Calculated properties

| Formula | Symmetry | Case | Method | Remark | Result | observed |
|---|---|---|---|---|---|---|
| manganese aluminum boride | P4/mbm, No. 127 | - | r²SCAN+SOC | - | MAE per unit volume -0.40 MJ/m³; E_MAE -0.054 meV per magnetic atom | - |
| MoSe4W | P-3m1, No. 164 | - | HSE06+SOC | - | undoped electrical conductivity over relaxation time at 600 K 3.5e-05 ×10¹⁸ per Ω m s | - |
| CoRuScSn | F-43m, No. 216 | - | r2SCAN | - | magnitude of the spin contribution to the cobalt magnetic moment in the presence of SOC 1.00 Bohr magnetons | - |
| Bi4Cu4S9 | Pnma, No. 62 | point defect H_{i} | DD-RSH-CAM | - | E(+/−) - E_VBM 1.60 eV; E_CBM - E(+/−) 0.14 eV | - |
| CrO4Sr2 | Cmce, No. 64 | - | r²SCAN+U | - | V/N 13 Å³ per atom | CrO4Sr2 (Pna21): volume 14.80 Å³/atom (diffraction) |
| BaZnO2(01-12)/PbS(100) stack | - | - | r²SCAN+rVV10 with HSE06 band edges | this method missed its lab check | E_c(film) - E_c(substrate) 1.91 eV | - |
| CuGaSeTe | I212121, No. 24 | - | r²SCAN+rVV10 and r²SCAN | - | m* (hole polaron) 0.53 m_e | - |
| AgBr6O2Os2 | Cm, No. 8 | - | r²SCAN+rVV10 | - | T_lum (film thickness 10 nm) 59 % | - |
| AgAuBiTe3 | P21/m, No. 11 | - | r²SCAN+rVV10 | - | main component V_zz of the EFG tensor at Au 27.4 ×10²¹ V/m²; quadrupole asymmetry parameter for gold 0.96; modulus of the gold nuclear quadrupole coupling e²Qq/h 362 MHz; highest pure quadrupole resonance frequency of gold 207 MHz | - |
| AuCaIn5 | P4/mmm, No. 123 | - | r2SCAN | - | modulus of the gold nuclear quadrupole coupling e²Qq/h 36.3 MHz; highest pure quadrupole resonance frequency of gold 18.2 MHz | - |
| Cs6I5 | C2/m, No. 12 | - | r²SCAN+rVV10 | - | E_above_hull 55 meV atom⁻¹; cohesive energy 2.67 eV/atom; crystallographic density D_x 3.53 g/cm³; formation enthalpy with spin-orbit coupling -1.572 eV/atom | - |
| BeF2(10-11) with a Pd2Si(10-10) overlayer | - | - | r²SCAN+rVV10 with HSE06 band edges | this method failed a lab check: a barrier's change between two metals on one substrate | n-type barrier height 3.88 eV; p-type barrier height 7.19 eV | - |
| Y2Zn | I4/mmm, No. 139 | - | r2SCAN | - | main component V_zz of the EFG tensor at Y -0.78 ×10²¹ V/m²; quadrupole asymmetry parameter for yttrium 0.16; main component V_zz of the EFG tensor at Zn 0.60 ×10²¹ V/m²; quadrupole asymmetry parameter for zinc 0.62; modulus of the zinc nuclear quadrupole coupling e²Qq/h 1.78 MHz; highest pure quadrupole resonance frequency of zinc 0.501 MHz | - |
| AgAuBaSb2 | P4/nmm, No. 129 | 197Au Mössbauer spectroscopy | r²SCAN+rVV10 | - | quadrupole splitting (QS) at the Au site -1.27 mm/s; main component V_zz of the EFG tensor at Au -12.0 ×10²¹ V/m²; quadrupole asymmetry parameter for gold 0.00 | - |
| Ga2IrRu | P4/mmm, No. 123 | - | r2SCAN | - | modulus of the iridium nuclear quadrupole coupling e²Qq/h 199 MHz; highest pure quadrupole resonance frequency of iridium 99.5 MHz | - |
| AuTc2Zr3 | P4/mmm, No. 123 | 197Au Mössbauer spectroscopy | r2SCAN | - | quadrupole splitting (QS) at the Au site -1.99 mm/s; main component V_zz of the EFG tensor at Au -18.8 ×10²¹ V/m²; quadrupole asymmetry parameter for gold 0.00 | - |
| O6PbTi2 | C2/m, No. 12 | point defect Pb_{i}, in equilibrium with the phases into which the crystal would decompose | r²SCAN with HSE06 band edges | further charges may be stable | defect formation enthalpy with the Fermi energy at midgap 0.20 eV | - |
| BaNbS6Ta | P3, No. 143 | - | r²SCAN+rVV10 | - | 298 K rms displacement ⟨u_c²⟩^(1/2) of sulfur atoms 0.145 Å; root mean square atomic displacement (S, ⊥ c, 298 K) 0.126 Å | - |
| La2MnIr3 | R-3m | - | r²SCAN+SOC | - | orbital moment per La atom for M ∥ [0.85 −0.85 1] 0.002 Bohr magnetons; orbital moment per Mn atom for M ∥ [0.85 −0.85 1] 0.024 Bohr magnetons; orbital moment per Ir atom for M ∥ [0.85 −0.85 1] -0.005 Bohr magnetons; orbital moment per La atom for M ∥ [1 −1 −0.53] -0.013 Bohr magnetons; orbital moment per Mn atom for M ∥ [1 −1 −0.53] 0.053 Bohr magnetons; orbital moment per Ir atom for M ∥ [1 −1 −0.53] 0.009 Bohr magnetons | - |
| IrRh2Y5 | Pbam, No. 55 | - | r2SCAN | - | main component V_zz of the EFG tensor at Ir -25.8 ×10²¹ V/m²; quadrupole asymmetry parameter for iridium 0.98; modulus of the iridium nuclear quadrupole coupling e²Qq/h 508 MHz; highest pure quadrupole resonance frequency of iridium 292 MHz | - |
| Ge2IrZr2 | P4/mbm, No. 127 | - | r2SCAN | - | main component V_zz of the EFG tensor at Ir -13.9 ×10²¹ V/m²; quadrupole asymmetry parameter for iridium 0.00 | - |
| half-Heusler FeSbTa | - | p-type carriers | HSE06+SOC | - | peak thermoelectric power factor per relaxation time at room temperature 31 ×10¹⁰ W/(m K² s); peak thermoelectric power factor per relaxation time at 600 K 83 ×10¹⁰ W/(m K² s); peak thermoelectric power factor per relaxation time at 900 K 130 ×10¹⁰ W/(m K² s) | - |
| 3R-molybdenum diselenide | - | diffusion of interstitial Se, path: the easiest | r²SCAN+rVV10 on a learned potential's paths | - | migration barrier 0.29 eV | - |
| NiPd6Zn | P4/mmm, No. 123 | - | r2SCAN | - | spin polarization at the Fermi level -27 % | - |